Task: estimate the r2SCAN result for GeSb2Se2Te2 (R-3m, #166) (at 1 gigapascals).
Answer: lattice constant a 4.130 Å, lattice constant c 37.48 Å, density 6.561 g/cm³, mean distance to the nearest neighbour 2.884 Å, shortest distance from Se to its first shell of neighbours 2.877 Å and longest distance from Se to its first shell of neighbours 3.153 Å

Q: What does r2SCAN+D3(BJ) give for C10H6Br2AgI4N2 (P-1) (at 1 GPa)?
A: The lattice constant a is 6.594 Å, the lattice constant b is 8.573 Å, the lattice constant c is 8.468 Å, the density is 3.630 g/cm³, the mean distance to the nearest neighbour is 1.473 Å and the shortest distance from Br to its first shell of neighbours is 2.622 Å.

Task: estimate the r2SCAN result for Ba3CaSn2O9 (P-3m1, #164).
Answer: lattice constant a 5.970 Å, lattice constant c 7.421 Å, density 6.042 g/cm³, mean distance to the nearest neighbour 2.247 Å, shortest distance from Ba to its first shell of neighbours 2.974 Å and longest distance from Ba to its first shell of neighbours 3.061 Å

Q: What does HSE06 give for MgGeP2 (I-42d, #122)?
A: The lattice constant a is 5.754 Å, the lattice constant c is 10.61 Å, the density is 3.005 g/cm³, the mean distance to the nearest neighbour is 2.380 Å, the shortest distance from P to its first shell of neighbours is 2.328 Å and the longest distance from P to its first shell of neighbours is 2.537 Å.
Experimentally, MgGeP2 (sphalerite, F-43m) has a density of 2.92 g/cm³ (298 K, X-ray).

Task: estimate the PBE+U result for NaSrFe2F7 (Imma, #74).
Answer: lattice constant a 7.592 Å, lattice constant b 7.707 Å and lattice constant c 10.75 Å

Task: estimate the PBEsol result for TiNb2CrN4 (R3m, #160).
Answer: lattice constant a 3.024 Å, lattice constant c 29.31 Å, density 7.332 g/cm³ and mean distance to the nearest neighbour 2.109 Å

Task: estimate the r2SCAN result for WPd7 (I4/mmm, #139) (at 3 gigapascals).
Answer: lattice constant a 3.914 Å, lattice constant c 15.42 Å, density 13.06 g/cm³, mean distance to the nearest neighbour 2.712 Å, shortest distance from Pd to its first shell of neighbours 2.694 Å and longest distance from Pd to its first shell of neighbours 2.824 Å

Q: What does r2SCAN give for In3Al4As4Bi3 (R3m, #160)?
A: The lattice constant a is 4.341 Å, the lattice constant c is 74.85 Å, the density is 5.623 g/cm³, the mean distance to the nearest neighbour is 2.596 Å, the shortest distance from In to its first shell of neighbours is 2.649 Å and the longest distance from In to its first shell of neighbours is 2.921 Å.

Q: What does PBEsol give for NaMgSb (P4/nmm)?
A: The lattice constant a is 4.610 Å, the lattice constant c is 7.623 Å, the density is 3.465 g/cm³, the mean distance to the nearest neighbour is 2.980 Å, the shortest distance from Na to its first shell of neighbours is 3.164 Å and the longest distance from Na to its first shell of neighbours is 3.923 Å.
Experimentally, NaMgSb (P4/nmm) has a = 4.653 Å.

Task: estimate the r2SCAN+D3(BJ) result for ReSeTe (P63mc, #186).
Answer: lattice constant a 3.543 Å, lattice constant c 12.89 Å, density 9.310 g/cm³ and mean distance to the nearest neighbour 2.572 Å

Task: estimate the r2SCAN result for Ti2Nb2MoNi (P4mm, #99) (biaxially strained by +3% in the (110) plane).
Answer: lattice constant a 3.135 Å, lattice constant c 9.867 Å, density 7.487 g/cm³, mean distance to the nearest neighbour 2.641 Å, shortest distance from Nb to its first shell of neighbours 2.656 Å and longest distance from Nb to its first shell of neighbours 3.468 Å

Q: What does r2SCAN give for Ca8Co (Fm-3m, #225)?
A: The lattice constant a is 11.14 Å, the density is 1.823 g/cm³ and the mean distance to the nearest neighbour is 2.979 Å.

Task: estimate the PBEsol result for Mn2Pt5Co (P3m1, #156) (biaxially strained by +3% in the (0001) plane).
Answer: lattice constant a 2.815 Å, lattice constant c 16.96 Å, density 16.33 g/cm³, mean distance to the nearest neighbour 2.591 Å, shortest distance from Co to its first shell of neighbours 2.435 Å and longest distance from Co to its first shell of neighbours 2.815 Å

Q: What does r2SCAN give for TiSi2O6 (C222, #21) (at 5 gigapascals)?
A: The lattice constant a is 5.068 Å, the lattice constant b is 9.223 Å, the lattice constant c is 5.762 Å, the density is 2.466 g/cm³, the mean distance to the nearest neighbour is 1.621 Å and the mean distance from the Ti site to its 4 nearest neighbours is 1.788 Å.

Task: estimate the r2SCAN result for Ag2SnSbSe4 (P2/m) (-2.4% biaxial strain in the (001) plane).
Answer: lattice constant a 6.794 Å, lattice constant b 3.958 Å, lattice constant c 7.187 Å, density 7.002 g/cm³, mean distance to the nearest neighbour 2.817 Å and shortest distance from Se to its first shell of neighbours 2.800 Å

Task: estimate the PBE result for Sr5Co14C10 (Fmmm).
Answer: lattice constant a 5.063 Å, lattice constant b 9.110 Å and lattice constant c 27.64 Å